First-principles data

Calculations on tetragonal OsO₄ (I-42m) (at 1 GPa) with MVS yield a calculated band gap of 3.66 eV.
With MS-B86bl, we obtain for hexagonal Y₃IrCuNiAl₃ (P-62m) a density of states within about 0.4 eV of the Fermi level of 0.769 states/eV per atom.
With PBEsol, we obtain for trigonal Rb₂PdNiH₆ (P-3m1) (on the lattice of K2PdNiH6) a bulk modulus of 39 GPa.
With r²SCAN+D3(BJ), we obtain for triclinic C₄H₄AlI₃N₂ (P-1) (remark: doubtful) a hole mass (harmonic mean over directions) of 2.310 m_e.
With PBEsol, we obtain for monoclinic Sr₂LaWO₆ (C2/m) a formation energy of -2.85 eV per atom.
With HSEsol, we obtain for Cd2Ru3O8 (C2/m) (remark: doubtful) a calculated band gap of 0.59 eV.
Calculations on cubic LaPd₃B (Pm-3m) with LDA+U yield a calculated band gap of 0.00 eV.
With MACE-MPA-0 (machine-learned potential), we obtain for β-MoGe₂ (+1.6% uniaxial strain along [110]) an energy relative to the unstrained cell of 3.811 meV/atom and a uniaxial stress, positive in tension of 4.703 GPa.
With RPA@r²SCAN, we obtain for rhombohedral Sc₂AsSb (R-3m) (P2/m order with 50% unlike pairs) an energy relative to the R-3m order of -0.231 meV/atom.
Calculations on monoclinic Mg₂CdSn₃O₆ (Cm) (+2.25% shear strain between [100] and [010]) with MGGAC yield an electron effective mass of 0.30 electron masses.
Calculations on monoclinic Y₄ZnPdAu₂Al₈ (Cm) with r2SCAN yield a density of states within about 0.4 eV of the Fermi level of 0.335 states/eV per atom.
Calculations on orthorhombic Mn₅In (Cmmm) with MACE-MPA-0 (machine-learned potential) (remark: without LO-TO splitting) yield a highest zone-center phonon of 242 cm⁻¹.
With r²SCAN+SOC, we obtain for hexagonal Rh₅Pt (P-62m) a density of states within about 0.2 eV of the Fermi level of 1.749 states/eV per atom.
With WC, we obtain for orthorhombic FePd₃ (Pmmn) (spins up-down-up-down) a largest spin moment on one atom of 3.288 μB and an energy relative to the parallel start of 157.3 meV per Fe atom. As measured, FePd3 (Pm-3m) has an ordered moment of 2.86 μB (for Fe, ordered alloy, neutron diffraction).
Calculations on monoclinic MnAu₆Zn (C2/m) with PBEsol yield a volume of 16.2 Å³ per atom.
Calculations on monoclinic Sr₂AgAuO₄ (C2/m) with r2SCAN yield a volume of 15.7 Å³ per atom.
Calculations on cubic Ti₇Te (Fm-3m) with MACE-MPA-0 (machine-learned potential) yield a formation energy of -0.13 eV per atom.
Calculations on rhombohedral C₆H₁₈Cr₂N₁₂ (R-3) (at 1 GPa) with r²SCAN+rVV10 yield a largest spin moment on one atom of 2.689 μB.
Calculations on tetragonal Pb₂ZnReO₆ (I4/m) with PBEsol yield a volume of 12.5 Å³ per atom.
With r2SCAN, we obtain for orthorhombic Ir₃NiSi₂ (Fmmm) a volume of 14.3 Å³ per atom.
With OFR2, we obtain for tetragonal Ti₃Fe₂Ag (P4/mmm) a formation energy of -0.24 eV per atom.
With BEEF-vdW, we obtain for trigonal PbZn₅S₄Se₂ (P3m1) a volume of 23.7 Å³ per atom.
With r²SCAN+D3(BJ), we obtain for triclinic C₁₅H₁₀O₂ (P-1) (at 1 GPa) a longest distance from O to its first shell of neighbours of 1.234 Å and a change in volume of -6.022 %.
With r²SCAN+D3(BJ), we obtain for urea (CH4N2O) (P-421m) (at 2 GPa) a volume of 8.1 Å³ per atom. Measurements on CH4N2O (P-421m) at ambient pressure find a volume of 9.11 Å³/atom (293 K, diffraction).
Calculations on monoclinic Mg₂MnIBr₅ (Cm) (spins alternating (001) planes) with r2SCAN (remark: doubtful: it includes the strain energy of another functional's geometry) yield an energy relative to the ferromagnetic start of -1.70 meV per Mn atom.
Calculations on rhombohedral LaCdPS (R-3m) (+5.4% shear strain between [0001] and [1-100]) with r2SCAN yield a hole mass (harmonic mean over directions) of 0.786 m_e, an energy relative to the unstrained cell of 7.212 meV/atom and a shear stress of 1.711 GPa.
Calculations on Ag2Al (Pmmn) with PBEsol yield a volume of 16.3 Å³ per atom.
With DD-RSH-CAM, we obtain for triclinic C₂H₁₄F₄O₅SeZr (P-1) a calculated band gap of 8.85 eV.
With r2SCAN, we obtain for tetragonal RbBaCl₃ (P4/mbm) a formation energy of -2.56 eV per atom.
With HSE06, we obtain for monoclinic Na₄Y₂ScInS₈ (C2/m) (+1% biaxial strain in the (100) plane) an onset of strong absorption (10 per μm) of 3.507 eV, a reflectance at 589 nm of 17.61 %, a refractive index at 589 nm of 2.446, an extinction coefficient at 589 nm of 0.002, a refractive index at 193 nm of 2.612 and an extinction coefficient at 193 nm of 1.235.
With r²SCAN-L, we obtain for tetragonal TiAu₂Al (P4/mmm) a density of states within about 0.2 eV of the Fermi level of 0.528 states/eV per atom, a mean Fermi velocity of 5.561 10⁵ m/s, a spin polarisation near the Fermi level of 17.23 % and a largest spin moment on one atom of 0.799 μB.
Calculations on tetragonal Sr₄TeSe₃ (P4/mmm) with SevenNet-0 (machine-learned potential) yield a lowest optical phonon at the zone centre (negative if imaginary) of 40.69 cm⁻¹.